Calculated properties

formula; symmetry; case; method; remark; result; measured
TiNbC2; P4/nmm; 2 + 2 superlattice; DFT (PBE); -; average DOS within approximately ±0.4 eV of the Fermi level 0.297 states/eV per atom; -
tin silicide (SnSi3); P-4m2; biaxial ε_∥ = -0.75%, (001) plane; hybrid DFT (HSE06); -; calculated energy band gap 0.69 eV; -
NaHF2; I4/mcm; -; revPBE; -; calculated minimum vertical band gap 6.812 eV; -
Ta-Ru compound TaRu3; Pm-3m; -; DFT (PBEsol); without LO-TO splitting; highest phonon wavenumber at q = 0 (without LO–TO splitting) 209 cm^-1; -
platinum bismuth selenide (PtBiSe); P2_13; -; rSCAN; -; average DOS within approximately ±0.4 eV of the Fermi level 0.412 states/eV per atom; -
Ru-Ir compound RuIr; P4/mmm; -; DFT (r2SCAN); -; "average DOS within approximately ±0.2 eV of the Fermi level 0.868 states/eV per atom; shear modulus (VRH average) 241.8 GPa; Young's modulus E in the Hill approximation 592.6 GPa; C11 720.9 GPa; C12 127.8 GPa; C13 234.5 GPa"; -
rutile-type IrO2; -; -; DFT (PBE); -; mean atomic volume 10.8 Å^3/atom; volume 10.68 Å³/atom (diffraction)
lithium silver antimonide (LiAgSb2); P4/nmm; -; DFT (PBEsol); -; mean atomic volume 21.4 Å^3/atom; -
rock-salt HfN; Fm-3m; -1.2% biaxial strain in the (110) plane; PET-OMAD-S (machine-learned potential); -; mean atomic volume 11.2 Å^3/atom; unstrained HfN (Fm-3m): volume 11.53 Å³/atom (diffraction)
wurtzite BP; P6_3mc; biaxial ε_∥ = +2%, (0001) plane; PBE+D3; -; mean atomic volume 12.3 Å^3/atom; unstrained BP (F-43m): volume 11.68 Å³/atom (diffraction)
Zr2CN; P4/mmm; superlattice with a 1 + 1 repeat; DFT (PBEsol); -; "average DOS within approximately ±0.4 eV of the Fermi level 0.253 states/eV per atom; directionally averaged bare plasma frequency 6.093 eV; ħω_p,ab 5.946 eV; c-axis Drude plasma frequency 6.376 eV; ρ × λ (directional average) 11.30 10⁻¹⁶ Ω m²; ab-plane ρ × λ 11.72 10⁻¹⁶ Ω m²"; -
delafossite CuRhO2; R-3m; +0.8% biaxial strain in the (0001) plane; DFT (r2SCAN); -; strain component in the direction normal to (0001) -0.582 %; -
Al3P2As; P3m1; -; DFT (r2SCAN); -; calculated minimum vertical band gap 2.923 eV; -
Mg-Rh-Au compound Mg4Rh3Au; Im-3m; -; DFT (PBEsol); -; "longitudinal sound velocity v_l (polycrystalline) 4.904 km s⁻¹; transverse acoustic velocity v_T in polycrystalline form 2.640 km s⁻¹; elastic-constant Debye temperature T_D 354.9 K"; -
tantalum phosphide (TaP); P-6m2; -; DFT (PBEsol); -; mean atomic volume 15.5 Å^3/atom; -
TaSiC2; P3m1; -; DFT (r2SCAN); -; average DOS within approximately ±0.2 eV of the Fermi level 0.249 states/eV per atom; -
Sn-In compound SnIn2; Fm-3m; at the lattice parameters of AuIn2; DFT (r2SCAN); doubtful; "average DOS within approximately ±0.2 eV of the Fermi level 0.187 states/eV per atom; average Fermi velocity 9.357 10⁵ m/s"; -
lanthanum lead telluride (LaPb3Te4); Pm-3m; -; rev-vdW-DF2; -; calculated energy band gap 0.00 eV; -
Cs-Au compound CsAu; Pm-3m; biaxial ε_∥ = -2.4%, (110) plane; HSE06@PBE; -; calculated energy band gap 0.92 eV; unstrained CsAu (Pm-3m): optical gap 2.6 eV (optical absorption)
K4Br3Cl; Pm-3m; -; DFT (PBEsol); -; "orientationally averaged effective hole mass (harmonic average) 1.314 m0; shear modulus (VRH average) 8.55 GPa; Young's modulus E in the Hill approximation 21.80 GPa; Γ-point frequency of the computational cell's topmost phonon branch 132.5 cm^-1; energy of mixing ΔE_mix (reference states: KCl and KBr, both in space group Fm-3m) 6.547 meV per atom; ν_H 0.275"; -
GaAlSb2; P-4m2; +0.75% biaxial strain in the (001) plane; PET-OMat-S+D3(BJ) (machine-learned potential); -; mean atomic volume 29.2 Å^3/atom; -
barium magnesium phosphide (BaMg2P2); P-3m1; -; HSE06@PBE; -; calculated energy band gap 1.82 eV; -
sodium germanide (NaGe2); P-3m1; at the lattice parameters of SrGe2; DFT (LDA); without LO-TO splitting; highest phonon wavenumber at q = 0 (without LO–TO splitting) 241 cm^-1; -
hafnium tantalum carbide (HfTaC2); P4/mmm; -; DFT (PBE); doubtful; energy of mixing ΔE_mix (reference states: TaC and HfC, both in space group Fm-3m) -21.82 meV per atom; -